{"compound": "K2PtHg", "space_group": "No. 225", "method": "DFT (LDA)", "density [g/cm³]": 7.63, "states at Fermi level [per eV per atom]": 0.05}
{"compound": "Cs2CuNbTe4", "space_group": "No. 70", "method": "r²SCAN+rVV10", "volume [Å³/atom]": 38.8}
{"compound": "CsNi2Se3", "space_group": "No. 166", "method": "r²SCAN+rVV10", "calculated band gap [eV]": 0.50}
{"compound": "NaPa3O8", "space_group": "C2/m", "method": "optB86b-vdW", "magnetic moment [μB/atom]": 0.00}
{"compound": "KSn4(PO4)3", "space_group": "No. 219", "method": "DFT-HSE06", "calculated band gap [eV]": 4.83}
{"compound": "Cs3RbKI5", "space_group": "P4mm", "method": "r²SCAN+rVV10", "volume [Å³/atom]": 44.0}
{"compound": "Tl3MoH5TeO9", "space_group": "P1", "method": "r²SCAN+rVV10", "change of the mean refractive index with pressure [10⁻³ per GPa]": 49.46, "largest stress-optic coefficient [per TPa]": 28.69, "largest acousto-optic figure of merit for longitudinal sound [10⁻¹⁵ s³/kg]": 111.3, "largest Brillouin figure n⁷p²/ρv [10⁻⁹ m² s/kg]": 834.6}
{"compound": "LiSrN", "space_group": "No. 129", "method": "r²SCAN+rVV10", "energy above competing phases [meV/atom]": 87}
{"compound": "BiHg2F5", "space_group": "Cm", "method": "DFT-r2SCAN", "magnetic moment [μB/atom]": 0.00}
{"compound": "MgAuAs", "space_group": "No. 129", "method": "DFT-r2SCAN", "formation energy [eV/atom]": -0.30}
{"compound": "CaMg2Ni2", "space_group": "I4/mmm", "method": "DFT-r2SCAN", "formation energy [eV/atom]": -0.04}
{"compound": "TeO2", "space_group": "P212121", "method": "DFT-HSE06", "calculated least direct gap [eV]": 4.41, "observed": "TeO2 (alpha-TeO2 (paratellurite), P41212): smallest direct gap 3.79 eV (powder, diffuse reflectance spectroscopy)"}
{"compound": "LaLuO2Te", "space_group": "No. 129", "method": "DFT-HSE06", "calculated band gap [eV]": 2.07}
{"compound": "SrRh2P4", "space_group": "No. 139", "method": "DFT-r2SCAN", "magnetic moment [μB/atom]": 0.00}
{"compound": "Ba2HgWO6", "space_group": "I4/m", "method": "a calculation of effective masses (r²SCAN on HSE06's structure, without spin-orbit coupling)", "mean hole mass in r2SCAN [mₑ]": 0.86, "density-of-states mass of the electrons [mₑ]": 0.61, "electron mass in the lightest direction [mₑ]": 0.38, "electron mass in the heaviest direction [mₑ]": 0.43, "electrons' distance to the next band at their edge [eV]": 1.01, "density-of-states mass of the holes [mₑ]": 5.06}
{"compound": "RbHTe", "space_group": "R3m", "method": "DFT-r2SCAN", "electronic permittivity by r2SCAN": 3.27}
{"compound": "NiSiTe", "space_group": "No. 216", "method": "r²SCAN, from the optical spectrum", "plasma energy of the free electrons [eV]": 1.63}
{"compound": "NdRu2BeC", "space_group": "No. 63", "method": "DFT-r2SCAN", "volume [Å³/atom]": 14.7}
{"compound": "CaMg3Ge4P8", "space_group": "No. 81", "method": "DFT-r2SCAN", "volume [Å³/atom]": 22.8}
{"compound": "Pb3Sn(CO3)4", "space_group": "R3m", "method": "DFT-r2SCAN", "volume [Å³/atom]": 13.2}
{"compound": "MgPdP", "space_group": "P-62m", "method": "DFT-r2SCAN", "volume [Å³/atom]": 15.6}
{"compound": "PdZr2Se2S4", "space_group": "No. 164", "method": "r²SCAN+rVV10", "formation energy [eV/atom]": -1.29}
{"compound": "LiBaCoH6", "space_group": "No. 160", "method": "DFT-r2SCAN", "density [g/cm³]": 3.30, "energy above competing phases [meV/atom]": 20, "cohesive energy [eV/atom]": 2.92}
{"compound": "CaCO3", "space_group": "No. 160", "method": "DFT-r2SCAN", "density [g/cm³]": 2.93, "cohesive energy [eV/atom]": 6.02, "observed": "CaCO3 (R-3c): cohesive energy 5.916 eV per atom; CaCO3 (calcite, R-3c): density 2.711 g/cm³ (X-ray density)"}
{"compound": "Rh3Tl2Pb", "space_group": "P6/mmm", "method": "DFT-PBEsol", "density [g/cm³]": 12.57, "states at Fermi level [per eV per atom]": 0.51}
{"compound": "parkerite-type Rh3Bi2S2", "method": "DFT-r2SCAN", "formation energy [eV/atom]": -0.42}
{"compound": "Li2Ir", "space_group": "No. 191", "method": "PBEsol with the coupling to phonons", "Sommerfeld coefficient γ [mJ/(mol K²)]": 1.90}
{"compound": "Cs2TiNiH6", "space_group": "No. 123", "method": "r²SCAN+rVV10", "share of sunlight that a flat surface absorbs [%]": 66, "plasmonic quality −ε1/ε2 at 1064 nm": 0.17, "reflectance at 1064 nm [%]": 45, "transmittance of daylight through a film 10 nm thick [%]": 61, "contrast of the reflectance between polarisations at 1064 nm [points]": 35}
{"compound": "Nb3Ru", "space_group": "No. 123", "method": "DFT-r2SCAN", "resistivity at 300 K [μΩ cm]": 8.7}
{"compound": "ScZr3N4", "space_group": "Pm-3m", "method": "PBEsol with the coupling to phonons", "Sommerfeld coefficient γ [mJ/(mol K²)]": 8.16}
{"compound": "LaHgI3Br2", "space_group": "No. 6", "method": "r²SCAN+rVV10", "density-of-states mass of the electrons [mₑ]": 0.62, "electron mass in the lightest direction [mₑ]": 0.37, "electron mass in the heaviest direction [mₑ]": 1.27, "electrons' distance to the next band at their edge [eV]": 0.48, "density-of-states mass of the holes [mₑ]": 3.85, "hole mass in the lightest direction [mₑ]": 0.57}
{"compound": "PdTh2Te6", "space_group": "No. 6", "method": "r²SCAN+rVV10", "magnetic moment [μB/atom]": 0.00}